Simulation summary

Task: estimate the GGA-PBE result for SiNi6Al [P4/mmm, tetragonal].
Answer: formation energy -0.45 eV/atom

Task: estimate the r²SCAN result for ordered In0.5GaAl0.5O3 [R3, rhombohedral] (ε_[1-100] = -0.5%, uniaxial).
Answer: mean transverse normal strain 0.151 %

Q: What does DFT-LDA give for ordered BaZrSe1.5Te1.5 [Amm2, orthorhombic]?
A: The theoretical bandgap is 0.00 eV.

Q: What does GGA-PBEsol give for Ti3Pt3GeSi2 [P-62m] (+2% biaxial strain in the (0001) plane)?
A: The strain energy per atom is 10.21 meV per atom and the ⟨σ∥⟩ (tension positive) is 5.258 GPa.

Task: estimate the r²SCAN result for ordered Si0.5Sn0.375Ge0.125 [P-43m, cubic].
Answer: formation energy 0.14 eV/atom

Q: What does GGA-PBEsol give for CdInAlO4 [R3m, rhombohedral] (biaxial ε∥ = +0.75%, (0001) plane) (remark: doubtful)?
A: The average high-frequency dielectric constant is 4.641 and the directionally averaged long-wavelength refractive index is 2.154.

Task: estimate the r²SCAN result for NASICON-type RbSn2P3O12 (ε_[0001] = -0.8%, uniaxial) (remark: doubtful).
Answer: reciprocal of the direction-averaged inverse hole effective mass 7.019 m_0

As measured, VOCl (P2/c) has an ordered moment of 1.3 μB (monoclinic low-temperature phase, P112/n, for V, 2 K, neutron powder diffraction).
Q: What does SCAN give for VOCl [P2/c]?
A: The max. atomic spin moment ms is 1.696 μ_B.

Q: What does r²SCAN give for SiTe3S [Cm, monoclinic] (remark: doubtful: it includes the strain energy of another functional's geometry)?
A: The formation energy is 0.09 eV/atom.

Task: estimate the GGA-PBEsol result for ordered Zr0.5Ti0.5N [P4/mmm, tetragonal] (ε_[001] = -0.5%, uniaxial).
Answer: average DOS within approximately ±0.2 eV of the Fermi level 0.397 states/eV per atom, Fermi-surface average of vF 7.640 10⁵ m/s, strain energy per atom 0.582 meV per atom and σ_uniaxial (tensile > 0) -3.021 GPa

Task: estimate the GGA-PBE result for La4S5O [Cm, monoclinic].
Answer: unit-cell parameter a 17.12 Å, lattice parameter b 4.289 Å, c lattice constant 7.797 Å, theoretical density 4.704 g/cc, average nearest-neighbor distance 2.685 Å and β (conventional cell) 115.5 deg

Q: What does r²SCAN+D3(BJ) give for YCl [R-3m, rhombohedral]?
A: The unit-cell parameter a is 3.734 Å, the c lattice constant is 27.79 Å, the theoretical density is 3.692 g/cc, the average nearest-neighbor distance is 2.761 Å and the smallest separation between any yttrium atom and another atom is 2.761 Å.

Task: estimate the EAM (force field) result for PtAgCu2 [R-3m, rhombohedral].
Answer: compression modulus 125 GPa

Task: estimate the GGA-PBEsol result for ordered Sn0.25Si0.75O2 [Pmmm, orthorhombic] ((001)-plane biaxial strain: +2%, cell clamped out of plane).
Answer: average nearest-neighbor distance 1.835 Å, minimum distance from Si to its nearest neighbors 1.754 Å and first-shell Si bond distance (max.) 1.947 Å

In the lab, MgO (rocksalt, Fm-3m) at ambient pressure shows a highest zone-centre phonon of 401 cm⁻¹ (powder, IR absorption).
Task: estimate the r²SCAN result for MgO (under 20 GPa) (remark: without LO-TO splitting).
Answer: top zone-centre optical mode 493 1/cm

In experiments on unstrained CsSnCl2Br (alloy, Pm-3m), the band gap is 2.42 eV (diffuse reflectance).
Q: What does HSE06@PBE give for CsSnCl2Br [P4/mmm] (+2% biaxial strain in the (001) plane)?
A: The theoretical bandgap is 1.36 eV.